| Crystal | Space group | System | Theory | Remark | Result | measured |
|---|---|---|---|---|---|---|
| Sr3HfTi2O9 | P4/mmm, no. 123 | at 12 GPa | SevenNet-0 (machine-learned potential) | - | average volume per atom 12.2 Å3/atom | - |
| Be | P63/mmc, no. 194 | -1.6% biaxial strain in the (0001) plane | AM05 | - | N(E) within ~0.2 eV of E_F 0.064 states/eV per atom; elastic strain energy 4.448 meV/atom; mean in-plane stress (negative in compression) -6.311 GPa | - |
| ScInN2 | P4/mmm | - | DFT (LDA) | doubtful | effective mass of electrons 0.22 m0 | - |
| ZrV2Nb2N5 | Imm2, no. 44 | - | DFT-PBE | - | D_calc 7.204 g cm⁻³; nearest-neighbor distance averaged over all atoms 2.107 Å; cell parameter a 3.061 Å; unit-cell edge length b 4.334 Å; c lattice constant 15.60 Å; V-site bond length averaged over the 6 nearest neighbours 2.141 Å | - |
| wurtzite-derived ZnSiN2 | - | +1% uniaxial strain along [100] | DFT-r2SCAN | - | effective mass of electrons 0.34 m0 | - |
| Ni5CuBi2 | Amm2, no. 38 | - | DFT-PBE | - | computed energy gap 0.00 eV | - |
| ZnCd3O4 | P-43m, no. 215 | +0.5% biaxial strain in the (111) plane | DFT (LDA) | - | elastic strain energy 0.346 meV/atom; mean in-plane stress (negative in compression) 0.762 GPa | - |
| Be2ZnF6 | C222, no. 21 | +2.4% biaxial strain in the (001) plane | TPSS | - | computed min. direct gap 6.629 eV | - |
| WReSe4 | - | ultrathin sheet | DFT-PBEsol | - | lowest zone-centre optic mode frequency (negative when imaginary) 100.1 cm^-1 | - |
| LaFe3O6 | P3m1, no. 156 | - | DFT-r2SCAN | not the ground state | largest single-site spin moment (m_max) 4.145 μB | - |
| NbS2 | Pa-3, no. 205 | at 8 GPa | SCAN | doubtful: it includes the strain energy of another functional's geometry | enthalpy difference with respect to the 2H (trigonal prismatic) structure 381.9 meV/atom | - |
| L10 MnGa | P4/mmm, no. 123 | +0.5% biaxial strain in the (001) plane | DFT-PBEsol | - | total magnetic moment per atom 1.20 Bohr magnetons per atom | - |
| Ni3Ir | Pmm2 | - | SevenNet-0 (machine-learned potential) | - | lowest zone-centre optic mode frequency (negative when imaginary) 93.51 cm^-1 | - |
| InCu3O2 | Cmme | - | DFT-r2SCAN | - | average volume per atom 15.1 Å3/atom | - |
| YLaCl6 | P-6, no. 174 | +1% biaxial strain in the (0001) plane | DFT-r2SCAN | - | computed min. direct gap 4.491 eV | - |
| WReS2Se2 | Pm, no. 6 | +4.5% biaxial strain in the (001) plane | PBE+D3(BJ) | - | elastic strain energy 34.55 meV/atom; mean in-plane stress (negative in compression) 6.588 GPa | - |
| tetragonal LaC2 | I4/mmm, no. 139 | - | MACE-MPA-0 (machine-learned potential) | - | average volume per atom 17.2 Å3/atom | volume 16.95 Å³/atom (diffraction) |
| W4SeTe7 | Pm, no. 6 | - | PBE+D3(BJ) | - | N(E) within ~0.4 eV of E_F 0.286 states/eV per atom | - |
| TiNbCo6 | P4/mmm | -2% uniaxial strain along [001] | SevenNet-0 (machine-learned potential) | - | average volume per atom 11.8 Å3/atom | - |
| Rb4Au7Sn2 | R-3m, no. 166 | +2.25% biaxial strain in the (11-20) plane, other dimensions held | PET-OMAD-S (machine-learned potential) | - | elastic strain energy 7.783 meV/atom; mean in-plane stress (negative in compression) 1.767 GPa | - |
| α-Ta2C | P-3m1, no. 164 | +2% biaxial strain in the (0001) plane | DFT-PBE | - | N(E) within ~0.2 eV of E_F 0.255 states/eV per atom; avg. Fermi velocity v_F 4.098 10⁵ m/s; elastic strain energy 18.79 meV/atom; mean in-plane stress (negative in compression) 10.41 GPa | - |
| Mg2Cd2S3Se | Cmmm, no. 65 | +1% biaxial strain in the (010) plane | PET-OMAD-S (machine-learned potential) | - | average volume per atom 19.6 Å3/atom | - |
| PdPt | P4/mmm, no. 123 | on the lattice of NiPt | DFT-PBEsol | - | elastic Debye temperature θ_D 371.4 K | - |
| P2O5 | Fdd2 | - | SevenNet-l3i5+D3(BJ) (machine-learned potential) | - | E_f -1.98 eV atom⁻¹ | formation enthalpy -3096 kJ/mol for P4O10, or -2.292 eV/atom (orthorhombic, 298 K) |
| CdHgTe2 | P3m1, no. 156 | +1% biaxial strain in the (0001) plane | DFT (LDA) | - | elastic strain energy 1.672 meV/atom; mean in-plane stress (negative in compression) 0.781 GPa | - |
| RbKAs2F12 | P-1 | -1.6% biaxial strain in the (001) plane | DFT-PBEsol | - | average volume per atom 14.8 Å3/atom | - |
| Ni8GeSi7 | R3, no. 146 | - | DFT-PBEsol | - | average volume per atom 11.4 Å3/atom | - |
| FeCo2Ni | P3m1 | - | DFT (LDA) | doubtful: it includes the strain energy of another functional's geometry | E_f 0.07 eV atom⁻¹ | - |
| TiVSi2 | Pmmm, no. 47 | - | PET-OMat-S (machine-learned potential) | without LO-TO splitting | highest Γ-point phonon frequency 424 cm^-1 | - |
| LaAlSi | I41md, no. 109 | - | rev-vdW-DF2 | - | average volume per atom 22.9 Å3/atom | - |
| Y2Sc2AlN5 | Cm, no. 8 | -3.6% uniaxial strain along [100] | DFT-PBEsol | - | effective mass of electrons 0.26 m0 | - |
| HfTaSe2Te2 | - | ultrathin sheet | DFT-PBEsol | - | computed energy gap 0.00 eV | - |